formula & symmetry & system & theory & remark & result & experimental value \\
\hline
Zn5NiSc6 & Immm & - & PET-OMat-S (machine-learned potential) & - & bulk modulus 78 GPa & - \\
LuMg4La3 & P4/mmm & - & SevenNet-l3i5 (machine-learned potential) & - & energy of formation -0.1 eV per atom & - \\
C10HgMn2O10 & P-1 & at 4.5 GPa & rev-vdW-DF2 & doubtful & mean electron mass 2.81 electron masses & - \\
Zn4TeSSe2 & Cm & [010] axis strained uniaxially by -1.2% & DFT (PBEsol) & - & volume 23 Å³ per atom & - \\
C2N2Se3 & Pnma & - & r2SCAN+D3(BJ) & - & volume 21 Å³ per atom & volume = 21.99 Å³/atom (diffraction) \\
AgNiCo3Nb & R3m & P = 6 GPa & DFT (r2SCAN) & - & change in volume -2.908 % & - \\
RuBaO3 & P63mc & +3% equibiaxial strain in (10-10), other strain components zero & DFT (r2SCAN) & - & density of states within about 0.2 eV of the Fermi level 0.647 states/eV per atom; energy relative to the unstrained cell 14.55 meV/atom; mean in-plane stress, positive in tension 5.471 GPa & - \\
V3TaO8 & R-3 & - & DFT (PBEsol) & without LO-TO splitting & top optical phonon 694 cm⁻¹ & - \\
hexagonal Gd2O3 & P-3m1 & +5.4% [11-20]/[1-100] shear strain & hybrid DFT (HSE06) & doubtful: the k-points may have missed a band edge, or a crossing of bands & computed band gap 5.4 eV & unstrained Gd2O3 (Ia-3): band gap = 5.3 eV (approximate) \\
Pd6In2B & Fm-3m & - & DFT (LDA) & doubtful: it includes the strain energy of another functional's geometry & energy of formation -0.5 eV per atom & - \\
BiCuSr & P-6m2 & - & hybrid DFT (HSE06) & without LO-TO splitting & top optical phonon 162 cm⁻¹ & - \\
Ir6Y2B & Fm-3m & -1% equibiaxial strain in (001) & DFT (PBEsol) & - & volume 15 Å³ per atom & - \\
Ga6PAs5 & Cm & -2% equibiaxial strain in (010) & GFN1-xTB (tight binding) & - & energy relative to the unstrained cell 6.497 meV/atom; mean in-plane stress, positive in tension -2.272 GPa & - \\
Pt3Sc2Mg2 & R-3m & - & PET-OMAD-S (machine-learned potential) & without LO-TO splitting & top optical phonon 297 cm⁻¹ & - \\
MnAg2GeSe4 & I-42m & - & DFT (PBEsol) & - & transverse speed of sound in a polycrystal 1.584 km/s; elastic Debye temperature 183.4 K & - \\
Al4CuAg2Pt & P3m1 & - & DFT (LDA) & doubtful: it includes the strain energy of another functional's geometry & energy of formation -0.4 eV per atom & - \\